Ti3InN4 (Pm-3m), on the lattice of Hf3InN4; DFT-PBE; magnetization M: 0.00 Bohr magnetons per atom
Ga₂AlP₃ (Imm2), pressurized to 8 GPa; DFT-PBEsol; isotropic shear modulus μ (Hill approximation): 50.85 GPa; Hill-averaged Young's modulus: 133.4 GPa; Poisson's ratio (Hill): 0.312; longitudinal wave velocity of the polycrystalline aggregate: 6.966 km s⁻¹; aggregate shear-wave velocity VS: 3.639 km s⁻¹
ZrHfS2Se2, sheet; DFT-PBE; mean nearest-neighbor separation: 2.594 Å; vertical height h between the lowest and highest atoms: 3.221 Å; a-axis length: 3.723 Å; cell length b: 6.442 Å; avg. NN distance at the Hf site (6 neighbors): 2.619 Å
KSrFe4As4 (C2/m), +1% uniaxial strain along [001], other dimensions held; DFT (LDA); density of states within about 0.2 eV of the Fermi energy: 0.788 states/eV per atom
WVO₅ (I4mm), pressurized to 20 GPa; DFT-PBE; density of states within about 0.2 eV of the Fermi energy: 0.273 states/eV per atom
HgMnSSe (R3m); PW91 (remark: not the ground state); V/N: 25.8 Å³/atom
Bi2Te2Se, sheet, -1% biaxial strain in its plane; DFT-PBEsol; E_vac − E_CBM: 4.43 eV
Ba₃BPO₇ (P6₃mc), uniaxial strain ε = +0.75% along [0001]; DFT-PBE; V/N: 16.6 Å³/atom
WMoTe4, sheet; DFT-PBE; ionization potential (IP): 4.81 eV
spinel Cr₂CdS₄, ferromagnetic order; DFT-PBE; largest single-site spin moment (m_max): 2.748 Bohr magnetons; vs lab value: Cr2CdS4 (normal cubic spinel, Fd-3m): ordered moment 3 μB (single crystal, for Cr, 2 K, SQUID magnetometry)
Fe₄MnV (P6̄m2); MACE-MPA-0 (machine-learned potential); lowest zone-center optical phonon frequency (negative if imaginary): 39.42 cm⁻¹
ε-InSe (P6̄m2), biaxially strained by +2% in the (0001) plane, cell otherwise fixed; B3PW91; computed direct band gap: 1.025 eV; vs lab value: unstrained InSe (P-6m2): band gap 1.31 eV (4 K, near-band-edge photoluminescence peak)
ordered YTa₀.₅Nb₀.₅O₄ (P4̄m2), (100)-plane biaxial strain: -1%; DFT-PBE; computed electronic band gap: 2.00 eV
Al₅GaP₃As₃ (P3m1), (0001)-plane biaxial strain: +1%; DFT-PBEsol; mh* (harmonic average over directions): 0.273 m_e; total energy per atom referenced to zero strain: 2.277 meV per atom; mean in-plane stress σ∥ (positive = tensile): 1.669 GPa
Ti3Hf3N8 (Imm2); PET-OMAD-S (machine-learned potential) (remark: without LO-TO splitting); highest phonon wavenumber at q = 0 (without LO–TO splitting): 828 cm⁻¹
wurtzite AlN (P6₃mc); DFT-PBE; isotropic shear modulus μ (Hill approximation): 120.5 GPa; Hill-averaged Young's modulus: 299.2 GPa; elastic stiffness c11: 372.6 GPa; elastic stiffness c12: 127.2 GPa; elastic stiffness c13: 97.33 GPa; vs lab value: shear modulus 126 GPa (ceramic, hot-pressed), Young's modulus 308 GPa (ceramic, 298 K, dense), C11 410 GPa (wurtzite, 300 K), C12 140 GPa, C13 98.9 GPa (single crystal, ultrasonic pulse-echo)
half-Heusler TiNiGe (F-43m); DFT-PBE; electron effective mass m*: 0.94 m_e
GeS, nanosheet; DFT-r2SCAN; ionization potential (IP): 5.35 eV
WTe2, sheet, -0.8% uniaxial strain in its plane, at right angles to a shortest lattice vector; CHGNet 0.3.0 (machine-learned potential) (remark: without LO-TO splitting); highest phonon wavenumber at q = 0 (without LO–TO splitting): 192 cm⁻¹
Si-XII, (0001)-plane biaxial strain: -1%; spline MEAM (force field) (remark: doubtful: this method may have relaxed the cell to another structure than the given one; without LO-TO splitting); highest phonon wavenumber at q = 0 (without LO–TO splitting): 596 cm⁻¹; vs lab value: unstrained Si (Fd-3m): highest zone-centre phonon 520 cm⁻¹ (Raman scattering)
MoW₂TaSe₈ (Pmm2), (010)-plane biaxial strain: +1%; DFT (LDA) (remark: doubtful); density of states within about 0.4 eV of the Fermi energy: 0.256 states/eV per atom
Zr₂GeO₆ (P3̄m1); WC; computed direct band gap: 2.173 eV
ordered Ga₀.₇₅Al₀.₂₅P₀.₂₅As₀.₇₅ (Amm2), uniaxial strain ε = -0.8% along [010]; GLLB-SC; computed direct band gap: 1.345 eV
MoTiN₂ (P6̄m2); PET-OMAD-S (machine-learned potential); V/N: 9.6 Å³/atom